Calculated properties

Au2 B2 Ba1 (space group I4/mmm) (lattice fixed to that of BaRh2B2) was studied in OFR2, where its density of states within about 0.2 eV of the Fermi level equals 0.362 states/eV per atom.

Ge3S3Se2Te (space group P3m1) was studied in vdW-DF3-opt2, where its density of states within about 0.2 eV of the Fermi level equals 0.308 states/eV per atom.

CuSiP2 (space group I-42d) was studied in vdW-DF2, where its density of states within about 0.2 eV of the Fermi level equals 0.611 states/eV per atom.

In the lab, Al1 Fe1 (Pm-3m) shows an ordered moment of 0 μB (for Fe). Within DFT-LDA, Al1 Fe1 (space group Imma) is found to have a density of states within about 0.2 eV of the Fermi level of 0.909 states/eV per atom, a mean Fermi velocity of 2.664 10⁵ m/s, a spin polarisation near the Fermi level of -41.93 % and a largest spin moment on one atom of 1.756 μB.

Within optB86b-vdW, NiAs-type IrSn (P = 3 GPa) is found to have a density of states within about 0.2 eV of the Fermi level of 0.381 states/eV per atom and a mean Fermi velocity of 7.947 10⁵ m/s.

When Ba1 Mn2 Sb2 (I4/mmm) is measured, the ordered moment is 3.83 μB (for Mn, at 6 K, by neutron diffraction, on a single crystal). Ba1 Mn2 Sb2 (space group I4/mmm) (+1% uniaxial strain parallel to [100]) was studied in MS-B86bl (remark: not the ground state), where its density of states within about 0.2 eV of the Fermi level equals 0.733 states/eV per atom, its spin polarisation near the Fermi level equals -35.97 % and its largest spin moment on one atom equals 3.760 μB.

Cr1 Mo2 O6 Ta1 (space group R3) was studied in r2SCAN+rVV10 (remark: doubtful), where its density of states within about 0.2 eV of the Fermi level equals 0.225 states/eV per atom, its spin polarisation near the Fermi level equals -97.22 % and its largest spin moment on one atom equals 2.327 μB.

Cu2PS4 (space group I-42m) was studied in DFT-LDA, where its density of states within about 0.2 eV of the Fermi level equals 0.928 states/eV per atom.